Calculated properties

| Compound | Space group | System | lab value | Method | Remark | Result |
|---|---|---|---|---|---|---|
| B2 RhIn (110) | - | d_slab = 9.0 Å | - | WC | doubtful: it includes the strain energy of another functional's geometry | E_surf 1.27 J/m² |
| NaCl-type cadmium selenide (001) | - | d_slab = 8.6 Å | - | DFT-PBE | - | average DOS within approximately ±0.2 eV of the Fermi level 0.193 states/eV per atom |
| 1T-titanium diselenide | - | As-for-Se substitution (As_Se), on 1 of 18 sublattice sites | - | r2SCAN+D3(BJ) | - | lattice parameter a 3.538 angstrom; unit cell dimension c 5.952 angstrom; average distance from the impurity site to the 3 nearest atoms 2.529 angstrom; atomic volume change ΔΩ/Ω0 -1.332 % |
| TaMoS₂Se₂ | Pm | two-dimensional structure, 1 layer thick | - | rev-vdW-DF2 | - | average DOS within approximately ±0.2 eV of the Fermi level 0.625 states/eV per atom |
| In2Ga3As5 | R3m | (11-20) surface, 4.2 Å film | - | DFT-PBE | - | EA 3.68 eV |
| PbSb2O6-type SrSb2O6 | P-31m | - | band gap 5.0 eV (powder, optical) | r2SCAN+rVV10 | - | calculated band-gap energy 3.73 eV |
| CaAgAs | P6̄2m | - | - | AM05 | - | formation energy from the elements -0.79 eV atom⁻¹ |
| TiAgAl₂ (110) | P4/mmm | d_slab = 6.1 Å | - | EAM (force field) | - | E_surf 1.05 J/m² |
| HfZrSe₆ | Pm | two-dimensional structure, N = 2 layers | - | PBE+D3(BJ) | - | work function φ 5.20 eV |
| Pb4S2TeSe | Fmm2 | - | - | DFT-PBEsol | - | calculated band-gap energy 0.20 eV |
| Rb₆PAs | P6̄m2 | neutral vacancy on the Rb sublattice (V_Rb) (next to 1 As, 3 P and 7 Rb), periodic cell with 24 atoms | - | DFT-PBE | - | avg. 1NN radial relaxation around the defect (+ outward, − inward) -0.167 angstrom; maximum displacement of a host atom from its unrelaxed position 0.616 angstrom |
| Ga₃Al₃AsP₅ | Cm | - | - | GFN1-xTB (tight binding) | - | VRH shear modulus G 35.27 GPa; Young's modulus E in the Hill approximation 89.03 GPa; highest zone-center phonon frequency of the computed cell 392.6 1/cm; ΔH_mix relative to GaAlAs₂ (Cm) and GaAlP₂ (Cm) -15.80 meV/atom; VRH Poisson's ratio 0.262; Vickers hardness HV from an empirical formula 5.326 GPa |
| β-gallium(III) nitride (110) | - | d_slab = 9.7 Å | - | DFT-PBE | - | E_surf 1.71 J/m² |
| ScAlO3 | R32 | - | - | AM05 | - | calculated largest gap near EF 4.342 eV; calculated electronic gap between occupied and empty levels 4.342 eV |
| GeTiO₃ | - | two-dimensional structure | - | DFT (LDA) | - | EA 4.11 eV |
| rhombohedral sodium niobium oxide | R3c | Ti-for-Nb substitution (Ti_Nb), on 1 of 8 sublattice sites | - | DFT (LDA) | - | lattice parameter a 5.424 angstrom; unit cell dimension c 13.50 angstrom; average distance from the impurity site to the 6 nearest atoms 1.938 angstrom; atomic volume change ΔΩ/Ω0 -0.595 % |